formula, space group, functional, volume [Å³/atom], observed
BCe₂Pt₂Rh₄, I4/mmm, r2SCAN, 15.8, -
Ag₃F₁₄Hf₂, C2/m, r2SCAN, 15.0, volume = 14.76 Å³/atom (diffraction)
Cs₂Te₂, P6₃/mmc, r²SCAN+rVV10, 50.0, -
Pt5Cu4, P-3m1, r2SCAN, 13.8, -
tetragonal dimanganese boride, I4/mcm, r2SCAN, 9.2, volume = 9.29 Å³/atom (diffraction)
AgPt₂Se₃, P-3m1, HSE06, 21.1, -
beta-lead(II) oxide, -, r²SCAN+rVV10, 19.2, volume = 19.22 Å³/atom (diffraction)
Ga₄Ir₂Mn, R-3m, r2SCAN, 15.2, -
CaCr₂LaO₆, Pmn2₁, r²SCAN+rVV10, 11.0, -
calcium carbide-III, C2/m, r²SCAN+rVV10, 16.0, CaC2 (P-1): volume = 16.32 Å³/atom (diffraction)
In₂MoO₁₀Te₂, P2₁/c, r2SCAN, 13.9, "volume = 13.66 Å³/atom (293 K, diffraction)"
Au₂Pd₇Ta₃, I4/mmm, r2SCAN, 15.6, -
CoFe₃Nb₂, P6₃/mmc, r2SCAN, 13.6, -
tetragonal thallium indium ditelluride, I4/mcm, r²SCAN+rVV10, 32.8, volume = 32.28 Å³/atom (diffraction)
AgO₅TeV, Pbcm, r²SCAN+U, 14.0, -
O₃₂V₂₅, C2, r2SCAN, 10.2, -
MgMnCo4, F-43m, r2SCAN, 12.7, -
Al₁₂Fe, Im-3, r2SCAN, 15.8, -
O₅V₄, I4/m, r²SCAN+U, 10.1, -
Au₃GaMg₂, P-3m1, r2SCAN, 17.2, -
Zn2Si2AsP3, C2, r²SCAN+rVV10, 19.4, -
Ba₂S₃, I4₁md, r²SCAN+rVV10, 28.5, -
Bi₄O₇, P-1, r²SCAN+rVV10, 15.4, volume = 15.47 Å³/atom (diffraction)
NTi₂Zr, Cmmm, r2SCAN, 15.1, -